[CHGNet 0.3.0 (machine-learned potential)] manganese (space group R-3m, #166): atomic volume = 10.7 Å³ per atom; vs expt.: Mn (I-43m): volume 12.21 Å³/atom (298 K, diffraction)